NaSr2Si3O9H (space group No. 2) / DFT (r2SCAN) / bulk modulus 81 GPa
Sb3Te2 (space group No. 12) / r2SCAN+D4 / bulk modulus 24 GPa
RuMn2V3 (space group No. 123) / DFT (r2SCAN) / bulk modulus 117 GPa
rucklidgeite (Bi2PbTe4) / r2SCAN+rVV10 / bulk modulus 33 GPa [lab value: bulk modulus = 41.5 GPa (powder, synchrotron X-ray diffraction in a diamond anvil cell)]
PtCd7Hg8O16 (space group No. 12) / DFT (r2SCAN) / bulk modulus 60 GPa
AlZr4Se8 (space group F-43m) / DFT (r2SCAN) / bulk modulus 61 GPa
TcV7Ca12O32 (space group No. 1) / DFT (r2SCAN) / bulk modulus 88 GPa
Sc3As2S (space group No. 71) / DFT (r2SCAN) / bulk modulus 95 GPa
Zn2SrRb2O4 (space group No. 12) / DFT (r2SCAN) / bulk modulus 56 GPa
Mg15Hf48FeN16 (space group Fmm2) / DFT (PBEsol) / bulk modulus 121 GPa
Al3O3N (space group R-3m) / r2SCAN+rVV10 / bulk modulus 237 GPa
MgBa2Br6 (space group No. 14) / r2SCAN+rVV10 / bulk modulus 25 GPa
MnRe3Ta2 (space group No. 194) / DFT (r2SCAN) / bulk modulus 270 GPa
Sb8Te3 (space group No. 166) / r2SCAN+rVV10 / bulk modulus 36 GPa
HgGeSb2 (space group I-42d) / r2SCAN+rVV10 / bulk modulus 50 GPa
Bi3LaTe6 (space group No. 11) / r2SCAN+rVV10 / bulk modulus 33 GPa
GaNi2O4 (space group No. 227) / DFT (r2SCAN) / bulk modulus 215 GPa
Fe6ScGe6 (space group No. 191) / DFT (r2SCAN) / bulk modulus 133 GPa
Sc3Si (space group No. 221) / DFT (r2SCAN) / bulk modulus 73 GPa
Ni5O6 (space group No. 12) / DFT (r2SCAN) / bulk modulus 171 GPa
AlNaK2As2 (space group No. 72) / r2SCAN+rVV10 / bulk modulus 27 GPa
Zr2HfO (space group No. 15) / DFT (r2SCAN) / bulk modulus 145 GPa
Sm3OSF5 (space group No. 6) / DFT (r2SCAN) / bulk modulus 101 GPa
ZnSc3N2 (space group P63/mmc) / DFT (r2SCAN) / bulk modulus 125 GPa
calcium iron arsenide (space group No. 139) / DFT (r2SCAN) / bulk modulus 62 GPa
CaLa3Te4 (space group Cmmm) / DFT-LDA / bulk modulus 60 GPa
SnScH (space group No. 187) / DFT (r2SCAN) / bulk modulus 79 GPa
Sc6CoTbI12 (space group No. 148) / r2SCAN+rVV10 / bulk modulus 22 GPa
GaLuO3 (space group No. 185) / DFT (r2SCAN) / bulk modulus 185 GPa
epsilon-oxovanadium(V) phosphate (space group No. 9) / DFT (r2SCAN) / bulk modulus 58 GPa
MgCa3Te4 (space group No. 123) / r2SCAN+rVV10 / bulk modulus 43 GPa
AlCoO3 (space group No. 11) / r2SCAN+U+rVV10 / bulk modulus 176 GPa